Benchmark for CaMn2Bi2 (P-3m1)

Bulk modulus
- calculated, DFT-r2SCAN: 42 GPa
- calculated, r²SCAN+rVV10: 43.6 GPa
- experiment: 38.6 GPa (trigonal La2O3-type, single crystal, 296 K, single-crystal XRD compression curve)

Lattice constant a
- calculated, DFT-r2SCAN: 4.625 Å
- experiment: 4.636 Å (hexagonal Ce2SO2-type, single crystal, x-ray diffraction)
- experiment: 4.629 Å (trigonal La2O3-type, single crystal, 296 K, single-crystal XRD)

Lattice constant c
- calculated, DFT-r2SCAN: 7.609 Å
- experiment: 7.635 Å (hexagonal Ce2SO2-type, single crystal, x-ray diffraction)
- experiment: 7.628 Å (trigonal La2O3-type, single crystal, 296 K, single-crystal XRD)